DFT results

Hf_Ni in trirutile-type NiTa2O6 (1 in every 4 substituted) was studied in DFT-r2SCAN, where its lattice constant a equals 4.756 Å, its lattice constant c equals 9.185 Å, its mean distance from the doped site to its 6 nearest neighbours equals 2.072 Å and its change in volume per atom equals 1.984 %. Within DFT-PBEsol, Ba2GeO2S2 in #11 is found to have a lowest optical phonon at the zone centre (negative if imaginary) of 51.78 cm⁻¹. Tl2GeF6 in #225 was studied in DFT-HSE06, where its electron effective mass equals 0.54 electron masses. Neutral Vac_Se (site 1 of 3) in Mo2Se3Te in #6 (vs. pure elements, 24 atoms/cell) was studied in DFT (LDA) (remark: doubtful: it includes the strain energy of another functional's geometry), where its formation energy equals 3.38 eV. Within DFT-HSE06, VNi3 in #194 is found to have a density of states within about 0.4 eV of the Fermi level of 0.465 states/eV per atom, a shear modulus (Hill average) of 103.5 GPa, a Young's modulus (Hill average) of 271.3 GPa, an elastic constant C11 of 421.8 GPa, an elastic constant C12 of 170.9 GPa and an elastic constant C13 of 136.4 GPa. P substituting for Se in PbB2Se4 in I422 (1 in 16) was studied in DFT-r2SCAN, where its substitution energy equals 1.57 eV. Within DFT-r2SCAN, Ta2Co in I4/mcm is found to have a lattice constant a of 6.081 Å and a lattice constant c of 4.964 Å. Experiment gives it a = 6.116, c = 4.969 Å (diffraction). Within vdW-DF-cx, the MgLaRhSi2(100) surface in #119 (10.3 Å slab) (remark: doubtful: it includes the strain energy of another functional's geometry) is found to have a surface energy of 1.72 J/m². Within DFT-r2SCAN, Ta_Nb (site 2 of 2) in Ti2HfNb2C5 in #160 (1 in every 8 substituted) is found to have a lattice constant a of 3.155 Å, a lattice constant c of 38.50 Å, a mean distance from the doped site to its 6 nearest neighbours of 2.222 Å and a change in volume per atom of -0.060 %. Within r2SCAN+rVV10, Cu_Ge (site 2 of 3) in CaGeO3 wollastonite in #2 (1 in every 6 substituted) is found to have a substitution energy of 6.33 eV. Hf3Se in Cmcm was studied in N12, where its density of states within about 0.2 eV of the Fermi level equals 0.642 states/eV per atom. Within CHGNet 0.3.0 (machine-learned potential), a neutral Al vacancy (site 2 of 2) in dhcp Al in P63/mmc (36-atom cell, from the pure elements) is found to have a formation energy of 0.18 eV. Within vdW-DF2, the AgCd2AlS4(100) surface in #121 (14.3 Å slab) is found to have an ionization energy of 6.60 eV. PdNiSn4 in #14 was studied in DFT-HSE06, where its calculated band gap equals 0.00 eV. Within EV93, a slab model of the (100) surface of Zn2In3 (t ≈ 11 Å, outermost In atoms replaced with Ga) is found to have a work function of 3.75 eV. YSc2InN4 in #74 was studied in DFT-r2SCAN, where its lattice constant a equals 6.552 Å, its lattice constant b equals 6.594 Å and its lattice constant c equals 9.315 Å. Zn4SSe2Te in #160 was studied in MACE-MPA-0 (machine-learned potential) (remark: without LO-TO splitting), where its highest zone-center phonon equals 291 cm⁻¹. the Pb4SSeTe2(010) surface in #12 (4.4 Å slab) was studied in DFT-PBEsol, where its electron affinity equals 3.43 eV. Within DFT-r2SCAN, GaIn4AsPSb3 in #6 is found to have an energy of mixing from GaIn4As2Sb3 and GaIn4P2Sb3 in the R3m structure of -0.214 meV/atom. Mo_Hf (12-fold site) in Hf5Te4 in #87 (20% Mo-doped) was studied in rev-vdW-DF2, where its density of states within about 0.4 eV of the Fermi level equals 0.509 states/eV per atom. Within DFT-PBEsol, Rb2LiCrBr6 in #164 is found to have a volume of 29.1 Å³ per atom. the KNaNbOF5(100) surface in #129 (8.9 Å slab) was studied in DFT-PBEsol, where its calculated smallest direct gap equals 4.144 eV. A neutral Al vacancy in Cd4Al6O12S in I-43m (46-atom cell) was studied in DFT-PBEsol, where its net spin moment of the cell equals 3 μB and its largest spin moment on one atom equals 0.536 μB. Co4Cu in #87 was studied in DFT-PBEsol, where its density of states within about 0.2 eV of the Fermi level equals 0.911 states/eV per atom, its spin polarisation near the Fermi level equals -63.66 %, its shear modulus (Hill average) equals 103.0 GPa, its Young's modulus (Hill average) equals 268.0 GPa, its elastic constant C11 equals 339.6 GPa and its elastic constant C12 equals 150.2 GPa. The (110) surface of ScAuZnAl in F-43m (9.1 Å film) was studied in DFT-PBEsol, where its density of states within about 0.2 eV of the Fermi level equals 0.460 states/eV per atom. Within DFT-r2SCAN, Mn_Ru (6-fold site) in Sc4Ru7Ge6 in #229 (1 in every 14 substituted) is found to have a substitution energy of 0.44 eV. Within DFT-r2SCAN, neutral H_i in SrPtGa6 in #123 (32 atoms/cell) is found to have a density of states within about 0.4 eV of the Fermi level of 0.264 states/eV per atom. W_V (8-fold site) in V3Mn4Si in #166 (1 in every 12 substituted) was studied in DFT-PBEsol, where its substitution energy equals 0.57 eV. AgTaSe3 in #63 was studied in MS-PBEl, where its density of states within about 0.4 eV of the Fermi level equals 0.097 states/eV per atom. Within DFT-r2SCAN, a rhenium dopant on a tin site in fluorite-type PtSn2 in Fm-3m (1 of 16 replaced) (remark: doubtful) is found to have a substitution energy of 2.78 eV. the BaPbCl4(101) surface in #123 (16.3 Å slab) was studied in rSCAN, where its electron affinity equals 3.67 eV. Se_As in RbNaPtAs2 in #63 (1 in every 16 substituted) was studied in DFT-r2SCAN, where its substitution energy equals -0.16 eV.